Computed values

HSE03 gives BeZnTe₂ [Pmc2₁] a theoretical lowest direct bandgap of 2.520 eV.
HISS predicts that the (001) surface of TlAt [Fm-3m] (7.0 Å film) (remark: doubtful: the k-points may have missed a band edge, or a crossing of bands) has a theoretical lowest direct bandgap of 3.064 eV.
HSE06 gives the (110) ordered Mg₀.₅Hg₀.₅Te surface [I4̄2d] (6.8 Å film) a theoretical lowest direct bandgap of 2.243 eV.
rev-vdW-DF2 gives CdSbO₂Cl [P2₁/m] a theoretical lowest direct bandgap of 2.555 eV.
As measured, bulk ScVO4 (I41/amd) has an optical gap of 3.49 eV (77 K, lowest band of the luminescence excitation spectrum). r2SCAN predicts that the (001) scheelite scandium vanadate surface (7.9 Å film) has a theoretical lowest direct bandgap of 2.818 eV.
HSE06 gives the (110) surface of BaSrSi [F-43m] (13.6 Å film) a theoretical lowest direct bandgap of 0.477 eV.
r2SCAN+D3(BJ)-ATM gives ordered Cd₀.₆Hg₀.₂Zn₀.₂S [R3m] a theoretical lowest direct bandgap of 1.014 eV.
HSE06 predicts that the (101̄0) BaPdO₃ surface [P6₃mc] (14.7 Å film) has a theoretical lowest direct bandgap of 3.527 eV.
HISS gives the (010) surface of In4PAs3 [Pmn21] (17.1 Å film) a theoretical lowest direct bandgap of 1.465 eV.
LDA gives the (11-20) surface of AlGaN2 [P3m1] (4.7 Å film) a theoretical lowest direct bandgap of 1.570 eV.
r2SCAN+SOC predicts that CaHgO₂ [R3̄m] has a theoretical lowest direct bandgap of 3.297 eV.
HSE06 predicts that the (110) surface of CsZnInP2 [C2/m] (11.9 Å film) has a theoretical lowest direct bandgap of 1.412 eV.
HSEsol+SOC predicts that a sheet of BiSb2GaSe6 [Cm] (3 layers) has a theoretical lowest direct bandgap of 0.952 eV.
optB88-vdW gives the (100) calcium hexafluorotitanate surface [C2/m] (8.2 Å film) a theoretical lowest direct bandgap of 4.711 eV.
HSEsol+SOC predicts that ordered Cs₀.₅Rb₀.₅Au [Amm2] has a theoretical lowest direct bandgap of 0.255 eV.
HISS gives the (001) surface of Ra2ZrO4 [I4/mmm] (13.8 Å film) a theoretical lowest direct bandgap of 4.300 eV.
HISS gives the (100) ordered Cd₀.₄Zn₀.₆S₀.₄Se₀.₆ surface [Imm2] (4.0 Å film) a theoretical lowest direct bandgap of 3.397 eV.
HSE06 predicts that the (110) RbSnCl₂I surface [P1̄] (18.4 Å film) has a theoretical lowest direct bandgap of 3.448 eV.
PBEsol predicts that the (100) Cs₃TaO₄ surface [I4̄2m] (12.2 Å film) has a theoretical lowest direct bandgap of 2.983 eV.
HSE06 gives the (010) MgPb₃S₃Se surface [Cm] (6.1 Å film) a theoretical lowest direct bandgap of 1.198 eV.
N12-SX gives the (110) orthorhombic lanthanum tantalate surface (11.4 Å film) a theoretical lowest direct bandgap of 5.560 eV.
r2SCAN predicts that Mg2Pb3S3Se2 [R-3m] has a theoretical lowest direct bandgap of 1.283 eV.
N12-SX gives the (001) Mg₃WO₆ surface [P2₁/c] (11.3 Å film) a theoretical lowest direct bandgap of 4.838 eV.
r2SCAN gives Ga₃P₂As [C2/m] a theoretical lowest direct bandgap of 1.272 eV.